Calculated properties

## Hg₃ZnSeTe₃ (#25)
rev-vdW-DF2 results
volume: 33.4 Å³ per atom

## HfTiSe2Te2 (P2/m), -1% uniaxial strain along [010]
HSE06+D3(BJ) results
remark: without LO-TO splitting
highest zone-center phonon frequency: 278 cm⁻¹

## SrSb₂SnO₆ (#146), uniaxial strain ∥ [0001]: +3%
DFT (r2SCAN) results
remark: doubtful
volume: 18.5 Å³ per atom

## C₂GeSi₂ (#166)
PET-OMAD-S (machine-learned potential) results
volume: 13.3 Å³ per atom

## half-Heusler ScPtSb (F-43m)
DFT-PBEsol results
volume: 21.0 Å³ per atom

## Al3AsSb2 (P63mc)
DFT-PBEsol results
transverse speed of sound in a polycrystal: 2.726 km/s
elastic Debye temperature: 301.4 K

## LaInS2 (R-3m)
hybrid DFT (HSE06) results
remark: doubtful: it includes the strain energy of another functional's geometry
formation energy: -1.40 eV per atom

## silicon (#206)
PET-OMAD-S (machine-learned potential) results
Vickers hardness (empirical estimate): 5.857 GPa
longitudinal speed of sound in a polycrystal: 7.253 km/s
transverse speed of sound in a polycrystal: 3.865 km/s
elastic Debye temperature: 490.9 K
experimental value: Debye temperature 517 K (polycrystal, calorimetric, low-temperature heat capacity); Si (Fd-3m): longitudinal speed of sound 8.43 km/s (approximate, anisotropic); Si (cubic, Fd-3m): transverse speed of sound 5.344 km/s (0 K); Si (diamond, Fd-3m): Knoop hardness 1150 kgf/mm² (300 K)

## PbZn3SSe3 (Pmm2)
OFR2 results
mean electron effective mass: 0.28 electron masses

## CrBiO4 (C2/c)
hybrid DFT (HSE06) results
remark: doubtful: it relaxed to a cell whose proportions differ from the given one's by over 8%
volume: 13.6 Å³ per atom

## BaSbAsO₆ (#149), at a pressure of 8 GPa
DFT (LDA) results
lowest optical phonon at the zone centre (negative if imaginary): 118.3 cm⁻¹

## tetragonal zircon BiVO4 (I41/amd), +1.6% biaxial strain in the (001) plane, other dimensions held
DFT-PBEsol results
computed band gap: 2.71 eV